First-principles data

SrPdBr<sub>6</sub> in R-3, rhombohedral, uniaxially strained by +1% along [1-100] by GGA-PBEsol => theoretical band gap 0.77 eV
Ca<sub>2</sub>RhAlO<sub>6</sub> in C2/m, monoclinic by TPSS => theoretical band gap 0.00 eV
Mg<sub>2</sub>GdAu in I4/mmm, tetragonal by HSEsol => theoretical band gap 0.00 eV
Ti<sub>5</sub>Cr<sub>3</sub>C<sub>2</sub>N<sub>2</sub> in C2, monoclinic, at the lattice parameters of Ti<sub>5</sub>Mo<sub>3</sub>C<sub>2</sub>N<sub>2</sub> by r²SCAN (remark: doubtful) => theoretical band gap 0.00 eV
SrPdNiGa<sub>5</sub> in Imm2, orthorhombic by GGA-PBEsol => theoretical band gap 0.00 eV
C<sub>8</sub>H<sub>8</sub>Br<sub>4</sub> in P2<sub>1</sub>/c, monoclinic, at p = 2 GPa by HSE06+D3(BJ) => theoretical band gap 4.48 eV
K<sub>2</sub>NaHfOF<sub>5</sub> in I4mm, tetragonal by HSE => theoretical band gap 6.45 eV
Nb<sub>3</sub>Ru<sub>6</sub>AlAg<sub>2</sub> in Immm, orthorhombic by GGA-PBEsol => theoretical band gap 0.00 eV
low cristobalite (silicon dioxide), [001], [100] shear strain component = +4.5% by r²SCAN (remark: doubtful: the cell may not be fully relaxed) => theoretical band gap 6.27 eV; vs expt.: unstrained SiO2 (quartz, P3121): band gap 9.0 eV (approximate)
AgCuIn<sub>2</sub> in P-6m2, hexagonal by HSE => theoretical band gap 0.00 eV
KAsZr2O6 in Amm2, at 6 GPa by GGA-PBEsol => theoretical band gap 3.27 eV
Hg<sub>2</sub>GeSe<sub>4</sub> in I-42m, tetragonal by evGW0@r²SCAN => theoretical band gap 1.52 eV; vs expt.: Hg2GeSe4 (I-4): band gap 1.17 eV (powder, UV-vis diffuse reflectance)
CdCoO<sub>2</sub> in P4/nmm, tetragonal by PBEsol+SOC (remark: not the ground state) => theoretical band gap 0.00 eV
Ba<sub>2</sub>CuSi<sub>2</sub>O<sub>7</sub> in P-42<sub>1</sub>m, tetragonal, at p = 6 GPa by GGA-PBEsol => theoretical band gap 0.37 eV
ordered Mo<sub>0.5</sub>W<sub>0.5</sub>Pt<sub>2</sub>Si<sub>3</sub> in Pm, monoclinic, (001) in-plane biaxial strain of -3% by rSCAN => theoretical band gap 0.00 eV
CsNa2VO4 in I-42m by HSE => theoretical band gap 5.26 eV
Mn<sub>3</sub>Co<sub>4</sub>Al in Cmmm, orthorhombic, (001) biaxial strain, ε<sub>∥</sub> = +2.25%, ε<sub>⊥</sub> = 0 by GGA-PBEsol => theoretical band gap 0.00 eV
PtTl<sub>2</sub>F<sub>6</sub> in P-3m1, trigonal by GGA-PBEsol => theoretical band gap 2.23 eV
In3AlSb4 in P2/m by HSE => theoretical band gap 0.00 eV
tetragonal Al6NiIrAg4 in P4mm by GGA-PBEsol => theoretical band gap 0.00 eV
Fe<sub>2</sub>Pt in P-3m1, trigonal, at p = 10 GPa by GGA-PBEsol => theoretical band gap 0.00 eV
C<sub>3</sub>H<sub>12</sub>GaN in R3m, rhombohedral by BEEF-vdW => theoretical band gap 5.65 eV
ordered KCaAs<sub>0.25</sub>P<sub>0.75</sub> in P-1, triclinic by HSE => theoretical band gap 2.28 eV
PbNbF<sub>6</sub> in Fm-3m, cubic by MS1 => theoretical band gap 0.00 eV
WMo<sub>11</sub> in Immm, orthorhombic, [001], [010] shear strain component = +3.6% by GGA-PBEsol => theoretical band gap 0.00 eV
Sn3Ge12C in P3m1 by SCAN => theoretical band gap 0.00 eV
ZrFe<sub>2</sub>Sb in P6<sub>3</sub>/mmc, hexagonal by GGA-PBEsol (remark: not the ground state) => theoretical band gap 0.00 eV
C<sub>10</sub>H<sub>10</sub>Cl<sub>2</sub>HgN<sub>6</sub>O<sub>2</sub> in P-1, triclinic, at p = 3 GPa by r²SCAN+rVV10 => theoretical band gap 2.19 eV
ordered Zr<sub>0.5</sub>Hf<sub>0.5</sub>S<sub>1.75</sub>Se<sub>0.25</sub> in Cm, monoclinic, at p = 2 GPa by HSE => theoretical band gap 1.00 eV
MgCdZn2S4 in I-42m by GGA-PBEsol => theoretical band gap 2.00 eV
LiMoPO in Pmma, orthorhombic by OFR2 (remark: doubtful: the cell isn't fully relaxed) => theoretical band gap 0.00 eV
C<sub>10</sub>H<sub>2</sub>F<sub>4</sub>O<sub>2</sub>S in P-1, triclinic, at p = 1 GPa by HSE06+D3(BJ) => theoretical band gap 4.19 eV